First-principles data

Compound & Space group & Case & lab value & Theory & Remark & Result \\
\hline
orthorhombic Ti$_{2}$NbSb & Ama2 & - & - & TM & - & mean density of states in a window of roughly ±0.2 eV centred on E$_{F}$ 1.394 states/eV per atom \\
monoclinic Mo$_{2}$SSe$_{2}$Te & Pm & - & - & LDA & - & average volume per atom 20 Å³ per atom \\
triclinic AgCuCdSnSeS$_{3}$ & P1 & +3% equibiaxial strain in (010), other strain components zero & - & HISS & - & calculated band gap 1.6 eV \\
monoclinic Cu$_{2}$SbAsS$_{8}$ & C2 & - & - & rVV10 & - & conduction-band effective mass 0.63 m0 \\
tetragonal GaAl$_{4}$N$_{5}$ & I-4 & - & - & optPBE-vdW & - & formation energy -1.4 eV atom⁻¹ \\
monoclinic KTlPdCl$_{3}$Br & Pm & - & - & PBEsol & - & static dielectric constant ε$_{0}$ 9 \\
tetragonal AlBP$_{2}$ & P-4m2 & - & - & r²SCAN & - & calculated band gap 1.0 eV \\
NiAu3 & C2/m & - & - & HSE06 & - & mean density of states in a window of roughly ±0.4 eV centred on E$_{F}$ 0.510 states/eV per atom \\
monoclinic InGa$_{2}$AlN$_{2}$P$_{2}$ & Pm & - & - & PBEsol & - & highest Γ-point phonon frequency of the simulation cell 541.9 1/cm; excess enthalpy over a mechanical mixture of Amm2 Ga$_{3}$AlN$_{2}$P$_{2}$ and Amm2 In$_{3}$AlN$_{2}$P$_{2}$ 11.35 meV per atom \\
rhombohedral SrCd$_{3}$C$_{4}$N$_{8}$ & R-3m & - & - & PET-OMAD-S (machine-learned potential) & - & incompressibility 83 GPa \\
cubic AuIn & Pm-3m & - & - & r²SCAN & - & mean density of states in a window of roughly ±0.2 eV centred on E$_{F}$ 0.397 states/eV per atom; mean carrier speed at the Fermi energy 11.89 10⁵ m/s \\
trigonal Cd$_{2}$LaS$_{3}$ & P-3m1 & - & - & HSE06 & without LO-TO splitting & highest phonon wavenumber at q = 0 (without LO–TO splitting) 264 1/cm \\
tetragonal MoNi$_{3}$Al$_{2}$ & P4/mmm & - & - & HSE06 & - & lowest optical phonon frequency at Γ (imaginary shown as negative) 129.4 1/cm \\
orthorhombic CuGaC$_{4}$P$_{2}$N$_{2}$ & Cmm2 & - & - & r²SCAN & - & average high-frequency dielectric constant 3.063; directionally averaged long-wavelength refractive index 1.750 \\
tetragonal Cu$_{2}$HgSiSe$_{4}$ & I-42m & - & - & PBEsol & - & G$_{H}$ 25.07 GPa; Hill Young's modulus E$_{H}$ 67.14 GPa; elastic stiffness constant C$_{11}$ 92.25 GPa; elastic stiffness constant C$_{12}$ 60.03 GPa; elastic stiffness constant C$_{13}$ 59.17 GPa; elastic stiffness constant C$_{33}$ 84.82 GPa \\
HfSi & Cmcm & - & HfSi (Pnma): volume = 16.97 Å³/atom (diffraction) & PBEsol & - & average volume per atom 17 Å³ per atom \\
WVSi4 & P4/nmm & - & - & PBEsol & - & average volume per atom 13 Å³ per atom \\
monoclinic K$_{2}$HfCl$_{2}$Br$_{4}$ & C2/m & - & - & PBEsol & - & formation energy -1.8 eV atom⁻¹ \\
orthorhombic Y$_{2}$ScInN$_{4}$ & Cmmm & (001) in-plane biaxial strain of -1.2% & - & HSE06 & - & calculated band gap 1.9 eV \\
orthorhombic NiAu$_{2}$Ga & Pmmm & - & - & LDA & doubtful: it includes the strain energy of another functional's geometry & formation energy 0.0 eV atom⁻¹ \\
tetragonal Pd$_{2}$Ni$_{2}$GeSi & P4mm & - & - & PBEsol & - & average volume per atom 13 Å³ per atom \\
rhombohedral RbCd$_{4}$P$_{2}$Bi & R-3m & - & - & PET-MAD-S 1.6 (machine-learned potential) & - & formation energy -0.3 eV atom⁻¹ \\
CaScSe2 & P4/mmm & on the lattice of CaYSe2 & - & r²SCAN & - & ⟨d$_{NN}$⟩ 2.911 Å; average nearest-neighbor distance at the 6-coordinate Sc site 2.913 Å \\
4H-SiC & - & (0001) in-plane biaxial strain of -2.4% & unstrained SiC (4H, P63mc): band gap = 3.25 eV (298 K) & PBEsol & - & calculated band gap 1.9 eV \\